2H-gallium monophosphide, under an applied pressure of 2 GPa / DFT-HSE06 / calculated smallest direct gap 2.252 eV [lab value: GaP (P63mc): band gap = 2.19 eV (nanostructure, film, 10 K, photoluminescence excitation)]
Fe5Co4Ni (P4/mmm) / DFT-r2SCAN / density of states within about 0.2 eV of the Fermi level 0.621 states/eV per atom / spin polarisation near the Fermi level -58.68 % / largest spin moment on one atom 3.061 μB